Calculated properties

MgZnO2 (Pmn21), under +0.8% of biaxial strain in the (001) plane ({0001} on the underlying hexagonal axes) by DFT-HSE06 => computed widest gap near the Fermi level 3.458 eV, computed gap between filled and empty levels 3.458 eV [expt.: Mg0.5Zn0.5O (alloy): band gap 4.5 eV (film)]
Ge1 N8 Si3 Zn4 (P-4) by HSE06@PBE => computed widest gap near the Fermi level 4.430 eV, computed gap between filled and empty levels 4.430 eV
Hf1 O8 Sn3 (Pmmm) by DFT-PBE => computed widest gap near the Fermi level 1.636 eV, computed gap between filled and empty levels 1.636 eV
Na1 O6 Sc1 Se2 (Pnma), substitutional Hf impurity at the Sc site, 1 out of 4 by DFT-HSE06 => computed widest gap near the Fermi level 3.389 eV, computed gap between filled and empty levels 1.215 eV, net spin moment of the cell 1 μB, largest spin moment on one atom 0.284 μB [expt.: undoped Na1 O6 Sc1 Se2 (Pnma): optical gap 5.5 eV (298 K, UV-vis diffuse reflectance)]
wurtzite-derived ZnSiN$_{2}$ by PBEsol+U => computed widest gap near the Fermi level 3.265 eV, computed gap between filled and empty levels 3.265 eV
Mg1 O1, substitutional Au impurity at the Mg site, 3.7% Au-doped by DFT-r2SCAN => computed widest gap near the Fermi level 2.032 eV, computed gap between filled and empty levels 0.907 eV [expt.: undoped Mg1 O1 (rocksalt, Fm-3m): band gap 7.5 eV (direct)]
2H-MoSSe, neutral missing Se atom, supercell size: 24 atoms by GFN1-xTB (tight binding) (remark: doubtful: it relaxed to a cell whose proportions differ from the given one's by over 8%) => computed widest gap near the Fermi level 0.361 eV, computed gap between filled and empty levels 0.361 eV [expt.: MoSSe (P3m1): band gap 1.96 eV (film, 1 layer, 13 K, scanning tunnelling spectroscopy)]
Mg2 O3 Zn1 (P-3m1), substitutional Sb impurity at the Zn site, 1 out of 6 by r²SCAN+D3(BJ)-ATM => computed widest gap near the Fermi level 1.893 eV, computed gap between filled and empty levels 0.000 eV
Ge2 N6 Si1 Zn3 (C2/m) by DFT-HSE06 => computed widest gap near the Fermi level 2.427 eV, computed gap between filled and empty levels 2.427 eV
Ga1 In3 O6 (R3), neutral missing O atom (site 2 of 2), supercell size: 40 atoms by HSE03 => computed widest gap near the Fermi level 1.656 eV, computed gap between filled and empty levels 1.656 eV
CaCH2O3Cl (C2/m) by PBE+D3 => computed widest gap near the Fermi level 3.539 eV, computed gap between filled and empty levels 3.539 eV
NaCaHSiO4 (P21) by PBE0@PBE => computed widest gap near the Fermi level 7.146 eV, computed gap between filled and empty levels 7.146 eV
Ge1 N8 Si5 (R-3m), substitutional Sn impurity at the Si site (6-fold site), 1 out of 10 by PBE0@PBE => computed widest gap near the Fermi level 3.662 eV, computed gap between filled and empty levels 3.662 eV
Ga3 In1 Se3 Te1 (P3m1), (0001) biaxial strain ε$_{∥}$ = -0.75%, ordered-cell indexing by DFT-HSE06 => computed widest gap near the Fermi level 1.276 eV, computed gap between filled and empty levels 1.276 eV
S7 Sn4 Te1 (R3m), substitutional In impurity at the Sn site (next to 6 S), 1 out of 8 by revPBE+D3(BJ) => computed widest gap near the Fermi level 0.437 eV, computed gap between filled and empty levels 0.000 eV
Bi3 N8 V3 (Pm), substitutional Hf impurity at the vanadium site (site 3 of 3), 1 out of 6 by DFT-PBE => computed widest gap near the Fermi level 0.700 eV, computed gap between filled and empty levels 0.000 eV
Bi1 Sb1 Se2 Te1, 2D sheet by HSE06@PBE => computed widest gap near the Fermi level 1.361 eV, computed gap between filled and empty levels 1.361 eV
C6 Si5 Sn1 (P3m1), neutral Si-on-Sn antisite, supercell size: 48 atoms by r²SCANh => computed widest gap near the Fermi level 2.119 eV, computed gap between filled and empty levels 2.119 eV
Cs2PtCl6 (Fm-3m), neutral Cs vacancy, 36-atom cell by DFT-PBE => computed widest gap near the Fermi level 1.977 eV, computed gap between filled and empty levels 0.000 eV [expt.: undoped Cs2PtCl6 (Fm-3m): optical gap 2.16 eV (powder)]
Bi1 S1 Sb1 Te2, substitutional P impurity at the Te site (next to 2 Bi and 1 Sb) in a sheet, 12.5% P-doped by DFT-HSE06 => computed widest gap near the Fermi level 1.043 eV, computed gap between filled and empty levels 0.000 eV
rock-salt MgS (Fm-3m), substitutional Se impurity at the S site, 1 out of 16 by HSE06@PBE => computed widest gap near the Fermi level 3.728 eV, computed gap between filled and empty levels 3.728 eV
S7 Se1 Sn2 Zr2 (P3m1) by DFT-HSE06 => computed widest gap near the Fermi level 1.194 eV, computed gap between filled and empty levels 1.194 eV
Cd2SeTe (P-4m2), As substituting for Se, 1 in 8 by B3LYP (remark: doubtful) => computed widest gap near the Fermi level 0.580 eV
willemite-II Si$_{3}$N$_{4}$, substitutional C impurity at the N site, 1 out of 16 by PBE+D3(BJ) => computed widest gap near the Fermi level 2.311 eV, computed gap between filled and empty levels 0.909 eV [expt.: undoped Si3N4 (amorphous): band gap 5.0 eV (298 K)]